Relaxed structures from a DFT study of Au on Ti's site in Pb2ZrTiO6 (R3m)

They can include metastable forms and reference structures, such as a clean host or a free molecule. Learned potentials proposed many of the starting structures, and made any amorphous part.

A periodic cell (AuO36Pb12Ti5Zr6, charge -1), relaxed in r2SCAN with forces of up to 0.12 eV/Å left:
60
Lattice="5.7339 -6.621 -4.7477 -2.867 8.2762 -4.7477 5.7339 6.621 4.7477" pbc="T T T"
O 1.602 2.537 -7.586
O 4.359 2.422 -7.456
Au 2.935 1.605 -6.326
O 7.033 5.52 -5.457
O 4.276 5.929 -5.259
O 5.887 -1.691 -5.202
O 2.535 3.709 -5.192
O 1.348 6.019 -5.155
O 4.221 0.645 -5.147
Pb 5.909 3.237 -4.864
Pb 2.864 -1.563 -4.791
Pb 0.264 3.347 -4.825
Zr 5.733 -0.006 -3.868
Zr 2.978 5.034 -3.798
O 8.156 6.599 -3.334
O 1.643 -0.743 -2.902
O 7.395 -0.713 -2.853
O 0.164 1.797 -2.888
O 7.104 4.048 -2.884
O 1.556 9.234 -2.899
O 4.331 -0.937 -2.775
O 5.825 1.729 -2.799
O 4.411 4.111 -2.753
O 1.336 4.273 -2.789
O 2.673 6.83 -2.837
O 4.292 9.02 -2.759
Pb 5.963 6.507 -2.566
Pb 2.73 1.581 -2.507
Pb 8.455 1.581 -2.451
Pb 0.176 6.505 -2.477
Pb 5.535 -3.331 -2.425
Ti 2.831 -1.652 -1.494
Ti 8.573 -1.702 -1.526
Ti -0.035 3.301 -1.493
Ti 5.719 3.3 -1.494
Ti 2.948 8.24 -1.512
O 2.906 0.095 -0.598
O 1.507 2.532 -0.603
O 7.123 7.397 -0.604
O 1.355 7.526 -0.574
O 2.758 9.876 -0.563
O 4.266 12.449 -0.59
O 8.802 -0.053 -0.478
O 7.223 2.411 -0.531
O 4.372 2.524 -0.48
O 10.116 2.468 -0.499
O 5.877 4.93 -0.501
O 4.201 7.394 -0.44
Pb 5.536 0.001 -0.119
Pb 2.724 4.884 -0.131
Zr 2.791 1.643 0.843
Zr 5.692 6.614 0.837
Zr 2.959 11.445 0.783
Zr 8.568 1.646 0.894
O 2.815 3.486 1.779
O 8.701 3.389 1.96
O 4.4 5.712 2.038
O 4.394 10.796 2.03
Pb 5.527 3.233 2.163
Pb 5.536 6.536 4.529

A periodic cell (AuO36Pb12Ti5Zr6, charge -1, atomic moments summing to 1.9 μB), relaxed in r2SCAN with forces of up to 0.14 eV/Å left:
60
Lattice="5.7339 -6.621 -4.7477 -2.867 8.2762 -4.7477 5.7339 6.621 4.7477" pbc="T T T"
O 4.455 2.151 -7.721
O 1.638 2.752 -7.728
Au 2.867 1.657 -6.322
O 4.291 0.458 -5.257
O 7.065 5.602 -5.33
O 1.356 5.709 -5.266
O 5.961 -1.718 -5.245
O 3.135 3.482 -5.243
O 4.25 6.007 -5.239
Pb 2.945 -1.602 -4.828
Pb 5.661 3.341 -4.822
Zr 8.603 4.911 -3.902
Zr 5.768 -0.001 -3.85
Zr 2.858 4.979 -3.842
O 8.258 6.658 -2.974
O 4.334 -1.065 -2.856
O 5.509 1.74 -2.854
O 7.173 3.894 -2.854
O 1.653 9.258 -2.877
O 1.619 -0.691 -2.845
O 7.377 -0.738 -2.846
O 1.429 3.933 -2.839
O -1.29 4.272 -2.815
O 4.482 4.267 -2.841
O 2.692 6.761 -2.846
O 4.36 8.89 -2.82
Pb 5.735 -3.296 -2.451
Pb 2.922 1.639 -2.483
Pb 8.658 1.68 -2.461
Pb -0.029 6.604 -2.453
Pb 5.729 6.651 -2.457
Ti 2.874 -1.665 -1.496
Ti 8.597 -1.642 -1.482
Ti 0.023 3.312 -1.478
Ti 5.75 3.343 -1.508
Ti 2.856 8.25 -1.483
O 3.093 0.029 -0.617
O 8.79 0.012 -0.554
O 1.33 2.303 -0.554
O 4.219 2.638 -0.575
O 9.926 2.675 -0.568
O 3.052 9.923 -0.558
O 7.051 2.348 -0.538
O 5.865 4.954 -0.533
O 4.118 7.283 -0.483
O 1.343 7.598 -0.547
O 6.845 7.647 -0.513
O 4.235 12.585 -0.527
Pb 5.738 -0.016 -0.062
Pb 2.887 4.978 -0.056
Pb 5.775 9.884 -0.063
Zr 2.912 1.676 0.836
Zr 8.56 1.703 0.856
Zr 5.74 6.604 0.901
O 2.664 3.379 1.898
O 8.409 3.421 1.92
O 4.312 5.551 1.908
O 5.478 8.371 1.904
Pb 5.704 3.305 2.288
Pb 5.736 6.622 4.652

A periodic cell (AuO36Pb12Ti5Zr6, charge +1), relaxed in r2SCAN with forces of up to 0.27 eV/Å left:
60
Lattice="5.7339 -6.621 -4.7477 -2.867 8.2762 -4.7477 5.7339 6.621 4.7477" pbc="T T T"
O 4.23 2.432 -7.6
Au 2.859 1.651 -6.399
O 5.733 -1.667 -5.298
O 4.285 0.791 -5.298
O 2.865 3.303 -5.285
O 1.418 5.79 -5.298
O 4.298 5.797 -5.299
O 7.161 5.792 -5.309
Pb 2.868 -1.617 -4.784
Pb 5.7 3.296 -4.787
Zr 5.733 0.001 -3.868
Zr 2.851 4.943 -3.879
Zr 8.59 4.93 -3.888
O 7.221 -0.882 -2.851
O 5.702 1.757 -2.861
O 2.875 6.685 -2.862
O 8.608 6.71 -2.877
O 1.508 9.02 -2.871
O 4.215 9.029 -2.863
O 7.25 9.08 -2.867
O 4.215 -0.894 -2.848
O 1.339 4.078 -2.843
O 4.388 4.11 -2.849
O 7.081 4.074 -2.846
Pb 5.737 -3.209 -2.464
Pb 2.856 1.635 -2.467
Pb 8.625 1.654 -2.451
Pb 0.056 6.573 -2.451
Pb 5.604 6.554 -2.469
Ti 2.858 -1.669 -1.503
Ti 8.606 -1.667 -1.493
Ti -0.011 3.3 -1.497
Ti 5.736 3.294 -1.512
Ti 2.85 8.285 -1.501
O 2.809 0 -0.572
O 8.612 -0.001 -0.57
O 1.392 2.427 -0.556
O 4.279 2.469 -0.551
O 10.032 2.453 -0.558
O 5.703 4.951 -0.565
O 1.428 7.44 -0.561
O 4.269 7.432 -0.563
O 2.859 9.937 -0.557
O 4.279 12.422 -0.557
O 7.148 2.457 -0.541
O 7.156 7.442 -0.542
Pb 5.747 -0.017 -0.038
Pb 2.86 4.972 -0.039
Pb 5.739 9.907 -0.034
Zr 2.9 1.663 0.851
Zr 8.569 1.663 0.86
Zr 5.722 6.614 0.851
O 2.846 3.413 1.872
O 8.573 3.406 1.885
O 4.228 5.743 1.894
O 7.219 5.728 1.896
O 5.697 8.357 1.894
O 4.369 10.7 1.892
Pb 5.756 3.355 2.288
Pb 5.766 6.661 4.526

A periodic cell (AuO36Pb12Ti5Zr6, charge -3), relaxed in r2SCAN with forces of up to 0.10 eV/Å left:
60
Lattice="5.7339 -6.621 -4.7477 -2.867 8.2762 -4.7477 5.7339 6.621 4.7477" pbc="T T T"
Pb 2.882 1.67 -9.42
O 4.22 2.575 -7.805
Au 2.333 1.912 -5.391
O 3.274 3.68 -5.399
O 5.642 -1.659 -5.321
O 4.753 1.019 -5.304
O 1.475 5.866 -5.291
O 7.203 5.931 -5.326
O 4.374 5.961 -5.157
Pb 5.564 3.208 -4.923
Zr 5.743 -0.018 -3.86
Zr 8.508 4.908 -3.927
Zr 2.822 5.036 -3.848
O 7.008 8.821 -3.065
O 8.831 6.631 -3.022
O 4.104 9.215 -2.964
O 7.13 -1.115 -2.855
O 4.109 -0.738 -2.883
O 4.253 3.89 -2.855
O 1.315 4.115 -2.897
O 5.941 1.703 -2.806
O 6.996 4.276 -2.762
O 3.015 6.741 -2.798
O 1.4 8.927 -2.712
Pb 5.928 -3.44 -2.611
Pb -0.366 6.837 -2.551
Pb 5.845 6.75 -2.559
Pb 8.564 1.66 -2.536
Pb 2.836 1.701 -2.434
Ti 2.908 -1.657 -1.504
Ti 8.579 -1.645 -1.514
Ti 0.009 3.346 -1.535
Ti 5.701 3.373 -1.525
Ti 2.864 8.234 -1.501
O 8.37 0.12 -0.71
O 4.398 2.293 -0.571
O 10.103 2.45 -0.555
O 1.501 2.619 -0.578
O 7.205 2.692 -0.566
O 7.121 6.771 -0.639
O 4.503 7.652 -0.626
O 2.862 9.929 -0.588
O 4.364 12.275 -0.611
O 2.791 -0.054 -0.529
O 5.379 4.85 -0.451
O 1.777 7.306 -0.323
Pb 5.865 -0.029 -0.129
Pb 2.813 5.003 -0.108
Pb 8.621 4.956 -0.123
Pb 5.57 9.966 -0.093
Zr 8.581 1.727 0.787
Zr 2.99 1.657 0.854
Zr 5.689 6.595 0.892
O 4.029 5.882 1.818
O 8.678 3.399 1.902
O 7.125 5.596 1.909
O 5.8 8.351 1.88
O 4.291 10.614 1.878
O 2.878 3.36 1.967
Pb 5.886 3.342 2.262

A periodic cell (AuO36Pb12Ti5Zr6, charge -2, atomic moments summing to 0.9 μB), relaxed in r2SCAN with forces of up to 0.20 eV/Å left:
60
Lattice="5.7339 -6.621 -4.7477 -2.867 8.2762 -4.7477 5.7339 6.621 4.7477" pbc="T T T"
Pb 2.846 1.644 -9.368
O 4.428 2.221 -7.628
Au 3.308 1.868 -5.562
O 4.318 0.154 -5.404
O 2.465 3.677 -5.423
O 7.073 5.634 -5.344
O 4.26 5.915 -5.263
O 6.057 -1.746 -5.246
O 1.371 5.964 -5.179
Pb 0.167 3.238 -4.875
Pb 5.926 3.33 -4.834
Zr 5.788 -0.042 -3.871
Zr 8.688 4.895 -3.907
Zr 2.911 5.034 -3.86
O 8.327 6.6 -2.99
O 7.209 9.188 -3.046
O 4.324 -1.038 -2.869
O 1.614 -0.775 -2.87
O 7.4 -0.753 -2.886
O 5.567 1.688 -2.863
O 1.436 3.938 -2.876
O 7.15 3.916 -2.904
O 4.413 4.112 -2.912
O 1.618 9.215 -2.937
O 2.702 6.746 -2.805
O -1.292 4.25 -2.739
O 4.293 8.954 -2.741
Pb 5.455 -3.422 -2.632
Pb 8.686 1.619 -2.457
Pb -0.03 6.617 -2.511
Pb 6.092 6.862 -2.47
Pb 2.919 1.712 -2.431
Ti 8.549 -1.669 -1.489
Ti 2.85 -1.645 -1.508
Ti 0.025 3.31 -1.496
Ti 5.732 3.375 -1.549
Ti 2.895 8.233 -1.497
O 8.688 0.014 -0.586
O 3.052 0.072 -0.624
O 7.068 2.433 -0.569
O 4.247 2.633 -0.585
O 5.837 4.992 -0.589
O 1.272 7.621 -0.587
O 2.822 9.93 -0.585
O 1.371 2.347 -0.543
O 9.973 2.669 -0.516
O 6.911 7.665 -0.46
O 4.264 12.516 -0.538
O 4.085 7.366 -0.379
Pb 5.554 -0.067 -0.129
Pb 2.889 4.966 -0.076
Pb 8.611 4.954 -0.14
Zr 2.858 1.683 0.85
Zr 8.453 1.662 0.833
Zr 5.741 6.596 0.923
O 2.79 3.408 1.876
O 4.313 5.579 1.919
O 5.529 8.344 1.949
O 8.628 3.365 1.986
Pb 5.578 3.309 2.288

A periodic cell (AuO36Pb12Ti5Zr6, atomic moments summing to 1 μB), relaxed in r2SCAN with forces of up to 0.21 eV/Å left:
60
Lattice="5.7339 -6.621 -4.7477 -2.867 8.2762 -4.7477 5.7339 6.621 4.7477" pbc="T T T"
O 4.453 2.147 -7.81
O 1.604 2.59 -7.605
Au 2.859 1.647 -6.354
O 5.821 -1.676 -5.306
O 3.079 3.354 -5.313
O 1.325 5.702 -5.255
O 4.192 5.935 -5.297
O 4.208 0.662 -5.249
O 7.03 5.678 -5.233
Pb 2.909 -1.659 -4.843
Pb 5.694 3.347 -4.823
Zr 5.735 0.011 -3.891
Zr 2.851 4.962 -3.883
Zr 8.592 4.957 -3.883
O 4.262 -1.046 -2.879
O 7.257 -0.822 -2.888
O 1.407 3.912 -2.859
O 4.445 4.196 -2.89
O 1.627 9.154 -2.889
O 5.551 1.724 -2.838
O 7.159 3.916 -2.833
O 8.393 6.633 -2.762
O 2.732 6.685 -2.842
O 4.325 8.891 -2.835
Pb 5.866 -3.22 -2.495
Pb 2.953 1.694 -2.51
Pb 8.664 1.69 -2.47
Pb 0.019 6.645 -2.506
Pb 5.674 6.627 -2.426
Ti 2.914 -1.662 -1.518
Ti 8.635 -1.657 -1.485
Ti 0.004 3.316 -1.508
Ti 5.769 3.318 -1.509
Ti 2.843 8.283 -1.503
O 2.938 0.023 -0.65
O 8.629 0.01 -0.567
O 4.201 2.6 -0.615
O 1.33 7.56 -0.576
O 2.994 9.936 -0.558
O 1.308 2.351 -0.532
O 7.042 2.386 -0.471
O 9.908 2.642 -0.542
O 5.782 4.945 -0.549
O 4.098 7.284 -0.493
O 6.817 7.622 -0.487
O 4.198 12.575 -0.521
Pb 0.249 0.032 -0.234
Pb 5.86 -0.017 -0.076
Pb 2.865 5.041 -0.083
Pb 5.744 9.881 -0.081
Zr 2.979 1.705 0.83
Zr 8.64 1.646 0.86
Zr 5.707 6.593 0.897
O 2.658 3.349 1.945
O 8.385 3.372 1.928
O 4.219 5.576 1.91
O 7.243 5.805 1.909
O 4.412 10.803 1.889
O 5.472 8.328 1.955
Pb 5.877 3.341 2.277

A periodic cell (AuO36Pb12Ti5Zr6, charge +1), relaxed in r2SCAN with forces of up to 0.38 eV/Å left:
60
Lattice="5.7339 -6.621 -4.7477 -2.867 8.2762 -4.7477 5.7339 6.621 4.7477" pbc="T T T"
O 4.287 2.29 -7.611
O 1.559 2.589 -7.564
Au 2.849 1.653 -6.37
O 5.861 -1.655 -5.298
O 4.197 0.668 -5.282
O 3.026 3.31 -5.278
O 1.312 5.704 -5.255
O 7.044 5.692 -5.258
O 4.203 5.913 -5.299
Pb 5.713 3.32 -4.804
Zr 5.706 0.013 -3.87
Zr 8.592 4.937 -3.889
Zr 2.849 4.956 -3.876
O 7.254 -0.78 -2.864
O 5.582 1.757 -2.852
O 4.456 4.228 -2.855
O 4.275 8.926 -2.875
O 1.567 9.148 -2.852
O 4.252 -1.003 -2.838
O 7.162 3.948 -2.836
O 1.41 3.965 -2.844
O 2.727 6.693 -2.848
O 8.417 6.708 -2.843
Pb 5.819 -3.205 -2.492
Pb 2.807 1.656 -2.488
Pb 8.554 1.669 -2.454
Pb 0.053 6.554 -2.475
Pb 5.633 6.601 -2.469
Ti 2.882 -1.669 -1.507
Ti 8.616 -1.651 -1.482
Ti -0.036 3.301 -1.497
Ti 5.712 3.312 -1.504
Ti 2.837 8.29 -1.497
O 2.859 0.009 -0.558
O 8.647 0.003 -0.553
O 4.213 7.353 -0.558
O 2.98 9.951 -0.554
O 4.172 12.574 -0.556
O 1.321 2.362 -0.539
O 7.069 2.374 -0.521
O 4.214 2.586 -0.539
O 9.943 2.6 -0.547
O 5.836 4.958 -0.546
O 1.376 7.554 -0.537
O 7.068 7.595 -0.518
Pb 0.145 -0.023 -0.249
Pb 5.797 -0.008 -0.063
Pb 2.799 4.979 -0.068
Pb 8.545 4.992 -0.075
Pb 5.742 9.914 -0.067
Zr 2.917 1.673 0.848
Zr 8.599 1.67 0.858
Zr 5.674 6.61 0.865
O 2.663 3.405 1.887
O 8.375 3.407 1.908
O 4.259 5.636 1.923
O 7.263 5.875 1.889
O 5.574 8.37 1.898
O 4.441 10.844 1.889
Pb 5.802 3.327 2.272

A periodic cell (AuO36Pb12Ti5Zr6, charge -1), relaxed in r2SCAN with forces of up to 0.24 eV/Å left:
60
Lattice="5.7339 -6.621 -4.7477 -2.867 8.2762 -4.7477 5.7339 6.621 4.7477" pbc="T T T"
O 1.687 2.647 -7.619
Au 2.899 1.683 -6.309
O 5.879 -1.685 -5.273
O 1.367 5.713 -5.271
O 4.212 5.952 -5.283
O 4.169 0.631 -5.18
O 3.1 3.364 -5.234
O 7.054 5.686 -5.22
Pb 2.96 -1.64 -4.843
Pb 5.701 3.379 -4.819
Zr 5.763 0.022 -3.909
Zr 2.853 4.982 -3.874
Zr 8.609 4.984 -3.864
O -1.083 8.646 -3.276
O 4.336 -1.122 -2.926
O 7.3 -0.767 -2.877
O 4.453 4.237 -2.87
O 1.747 9.297 -2.919
O 1.598 -0.74 -2.833
O 5.544 1.734 -2.834
O 1.408 3.941 -2.839
O 7.165 3.939 -2.828
O 2.69 6.74 -2.844
O 4.408 8.873 -2.758
O 8.393 6.672 -2.746
Pb 3.015 1.701 -2.554
Pb 5.838 -3.205 -2.488
Pb 8.682 1.709 -2.451
Pb -0.007 6.632 -2.546
Pb 5.726 6.682 -2.404
Ti 2.936 -1.623 -1.514
Ti 8.645 -1.645 -1.476
Ti 0.033 3.325 -1.495
Ti 5.788 3.358 -1.492
Ti 2.838 8.271 -1.482
O 3.211 0.063 -0.75
O 4.218 2.662 -0.645
O 1.251 7.654 -0.615
O 8.678 0.024 -0.547
O 1.328 2.341 -0.537
O 9.927 2.668 -0.503
O 5.798 4.959 -0.514
O 6.537 7.657 -0.492
O 3.041 9.967 -0.54
O 4.257 12.654 -0.463
O 7.043 2.388 -0.445
O 3.943 7.248 -0.398
Pb 5.841 -0.003 -0.089
Pb 0.203 0.069 -0.144
Pb 2.89 5.025 -0.069
Pb 5.739 9.868 -0.1
Zr 3.013 1.729 0.806
Zr 8.652 1.664 0.888
Zr 5.72 6.597 0.953
O 4.225 5.547 1.928
O 4.399 10.839 1.944
O 2.654 3.35 1.966
O 8.383 3.371 1.958
O 5.434 8.347 1.99
Pb 5.864 3.295 2.304

A periodic cell (AuO36Pb12Ti5Zr6, charge -1, atomic moments summing to 1.9 μB), relaxed in r2SCAN with forces of up to 0.11 eV/Å left:
60
Lattice="5.7339 -6.621 -4.7477 -2.867 8.2762 -4.7477 5.7339 6.621 4.7477" pbc="T T T"
O 4.457 2.162 -7.725
O 1.649 2.761 -7.725
Au 2.871 1.666 -6.316
O 4.299 0.467 -5.258
O 3.166 3.5 -5.252
O 7.062 5.614 -5.317
O 1.353 5.709 -5.255
O 5.967 -1.71 -5.246
O 4.248 6.025 -5.24
Pb 2.937 -1.586 -4.821
Pb 5.667 3.353 -4.824
Zr 8.604 4.921 -3.896
Zr 5.769 0.009 -3.845
Zr 2.861 4.989 -3.838
O 8.276 6.663 -2.963
O 4.327 -1.054 -2.854
O 5.515 1.751 -2.853
O 1.657 9.253 -2.87
O 1.608 -0.698 -2.841
O 7.374 -0.728 -2.844
O 1.443 3.927 -2.839
O 7.183 3.906 -2.839
O -1.273 4.284 -2.823
O 4.491 4.28 -2.846
O 2.71 6.764 -2.838
O 4.365 8.898 -2.827
Pb 5.77 -3.288 -2.453
Pb 2.921 1.647 -2.474
Pb 8.661 1.679 -2.461
Pb -0.026 6.621 -2.452
Pb 5.726 6.655 -2.452
Ti 2.894 -1.654 -1.49
Ti 8.61 -1.633 -1.478
Ti 0.023 3.321 -1.473
Ti 5.76 3.349 -1.509
Ti 2.858 8.26 -1.479
O 3.079 0.031 -0.612
O 8.784 0.024 -0.554
O 1.329 2.31 -0.55
O 4.212 2.646 -0.583
O 9.927 2.687 -0.567
O 3.062 9.932 -0.554
O 7.046 2.356 -0.528
O 5.857 4.958 -0.528
O 4.129 7.298 -0.483
O 1.351 7.602 -0.542
O 6.863 7.644 -0.498
O 4.233 12.585 -0.531
Pb 0.031 0.011 -0.095
Pb 5.776 -0.006 -0.054
Pb 2.89 4.984 -0.051
Pb 5.761 9.89 -0.057
Zr 2.937 1.681 0.84
Zr 8.576 1.713 0.857
Zr 5.74 6.611 0.903
O 2.651 3.384 1.902
O 8.4 3.427 1.922
O 4.307 5.557 1.913
O 5.474 8.376 1.908
Pb 5.755 3.334 2.299

A periodic cell (AuO36Pb12Ti5Zr6, charge +1), relaxed in r2SCAN with forces of up to 0.31 eV/Å left:
60
Lattice="5.7339 -6.621 -4.7477 -2.867 8.2762 -4.7477 5.7339 6.621 4.7477" pbc="T T T"
O 4.334 2.256 -7.602
O 1.613 2.615 -7.587
Au 2.873 1.661 -6.367
O 5.843 -1.65 -5.286
O 4.207 0.66 -5.273
O 3.077 3.322 -5.281
O 1.352 5.704 -5.266
O 7.078 5.694 -5.263
O 4.245 5.924 -5.28
Pb 2.926 -1.618 -4.821
Pb 5.713 3.345 -4.814
Zr 5.776 0.021 -3.859
Zr 2.856 4.972 -3.868
Zr 8.605 4.952 -3.884
O 4.462 4.238 -2.859
O 4.309 8.923 -2.863
O 1.6 9.164 -2.856
O 4.289 -0.997 -2.848
O 7.294 -0.775 -2.844
O 5.543 1.761 -2.84
O 1.421 3.957 -2.833
O 7.167 3.953 -2.822
O 2.743 6.703 -2.841
O 8.411 6.704 -2.821
Pb 5.823 -3.191 -2.481
Pb 2.944 1.667 -2.483
Pb 8.69 1.68 -2.462
Pb 0.058 6.593 -2.463
Pb 5.638 6.603 -2.481
Ti 2.893 -1.656 -1.498
Ti 8.636 -1.644 -1.477
Ti 0.019 3.322 -1.489
Ti 5.778 3.328 -1.508
Ti 2.865 8.298 -1.488
O 2.932 0.016 -0.557
O 8.725 0.016 -0.558
O 1.311 2.352 -0.507
O 7.067 2.378 -0.493
O 4.215 2.613 -0.541
O 9.953 2.617 -0.544
O 5.825 4.972 -0.55
O 4.223 7.354 -0.543
O 1.381 7.571 -0.54
O 7.075 7.636 -0.513
O 3.013 9.954 -0.545
O 4.214 12.573 -0.535
Pb 0.137 0.032 -0.242
Pb 5.799 0.013 -0.055
Pb 2.914 4.983 -0.058
Pb 5.74 9.927 -0.061
Zr 2.938 1.687 0.846
Zr 8.612 1.681 0.863
Zr 5.75 6.619 0.864
O 2.704 3.406 1.898
O 8.419 3.408 1.921
O 4.3 5.635 1.901
O 7.298 5.868 1.905
O 5.534 8.363 1.914
O 4.441 10.843 1.897
Pb 5.815 3.351 2.28

A periodic cell (AuO78Pb26Ti12Zr13, charge -1), relaxed in r2SCAN:
130
Lattice="11.4679 -3.3105 4.7477 8.6009 1.6552 -9.4954 2.867 8.2762 9.4954" pbc="T T T"
Au 8.622 1.681 -6.338
O 9.997 0.695 -5.261
O 15.692 0.726 -5.264
O 12.837 0.939 -5.337
O 6.53 0.98 -5.292
O 8.837 3.39 -5.312
Pb 11.414 3.301 -4.809
Zr 11.468 0 -3.895
Zr 17.205 -0.009 -3.875
Zr 8.594 4.97 -3.866
O 13.071 -0.718 -2.904
O 18.832 -0.693 -2.873
O 11.3 1.739 -2.852
O 17.062 1.742 -2.865
O 7.156 3.89 -2.909
O 12.87 3.916 -2.882
O 10.194 4.225 -2.87
O 15.793 -1.038 -2.802
O 5.454 1.711 -2.806
Pb 8.664 1.649 -2.464
Pb 14.32 1.64 -2.46
Pb 11.497 6.657 -2.456
Ti 14.284 -1.683 -1.482
Ti 5.758 3.33 -1.528
Ti 11.479 3.327 -1.508
Ti 17.185 3.288 -1.496
O 3.169 0.044 -0.778
O 8.712 -0.009 -0.584
O 14.412 -0.019 -0.557
O 7.09 2.374 -0.57
O 12.824 2.388 -0.568
O 18.573 2.402 -0.568
O 9.961 2.609 -0.58
O 15.683 2.588 -0.577
O 4.228 2.689 -0.607
O 11.616 4.99 -0.568
O 17.276 4.952 -0.564
O 9.94 7.345 -0.541
O 12.802 7.673 -0.523
Pb 17.225 -0.093 -0.099
Pb 5.792 -0.023 -0.059
Pb 11.483 0.009 -0.065
Pb 14.332 4.956 -0.05
Pb 8.588 4.972 -0.046
Zr 2.986 1.727 0.788
Zr 14.349 1.648 0.873
Zr 8.605 1.655 0.866
Zr 11.454 6.633 0.874
Zr 17.189 6.61 0.88
O 1.718 0.381 1.424
O 4.523 0.908 1.832
O 11.28 -1.56 1.854
O 7.202 0.621 1.895
O 12.858 0.679 1.871
O 10.18 0.902 1.868
O 15.915 0.923 1.885
O 2.665 3.371 1.916
O 8.438 3.386 1.88
O 14.178 3.401 1.859
O 19.893 3.381 1.908
O 9.996 5.602 1.854
O 15.743 5.615 1.896
O 7.26 5.802 1.879
O 18.768 5.833 1.865
O 13.029 5.856 1.881
O 11.238 8.31 1.995
Pb 14.391 -1.626 2.206
Pb 14.339 8.349 2.221
Pb 8.626 -1.637 2.296
Pb 5.781 3.334 2.306
Pb 11.475 3.307 2.283
Pb 17.183 3.326 2.289
Pb 8.612 8.29 2.312
Ti 5.74 -0.002 3.242
Ti 11.466 0.004 3.234
Ti 8.595 4.964 3.247
Ti 14.323 4.982 3.243
Ti 20.058 4.967 3.264
O 12.809 -0.95 4.159
O 9.947 -0.728 4.164
O 5.861 1.648 4.165
O 11.563 1.641 4.178
O 17.361 1.668 4.153
O 4.212 4.032 4.185
O 9.964 4.022 4.165
O 15.675 3.984 4.164
O 7.101 4.216 4.204
O 12.827 4.211 4.165
O 18.543 4.255 4.187
O 8.676 6.584 4.173
O 14.439 6.557 4.241
O 20.126 6.617 4.187
Pb 11.611 -3.265 4.566
Pb 8.577 1.647 4.696
Pb 14.32 1.714 4.671
Pb 5.721 6.61 4.657
Pb 11.486 6.647 4.7
Pb 17.22 6.623 4.714
Zr 5.705 3.297 5.628
Zr 11.441 3.312 5.607
Zr 17.185 3.307 5.615
Zr 8.55 8.239 5.677
O 9.986 2.335 6.621
O 15.716 2.292 6.591
O 7.294 2.534 6.62
O 13.008 2.514 6.61
O 11.316 5.068 6.601
O 17 5.06 6.62
O 7.11 7.058 6.555
O 12.901 7.253 6.639
O 4.426 7.518 6.586
O 10.195 7.53 6.605
O 5.472 4.982 6.698
Pb 11.499 0.071 7.044
Pb 8.589 4.91 7.034
Pb 14.286 4.99 7.013
Ti 14.322 1.652 7.987
Ti 5.765 6.625 7.964
Ti 11.447 6.607 7.991
O 14.421 3.314 8.899
O 12.753 5.641 8.936
O 9.935 5.894 8.906
O 15.537 5.97 8.858
O 12.821 0.978 8.951
O 7.064 5.674 8.958
O 18.25 5.567 9.086
Pb 11.454 3.298 9.456
Zr 14.31 4.965 10.345
O 12.864 3.952 11.371
O 8.481 6.71 11.368
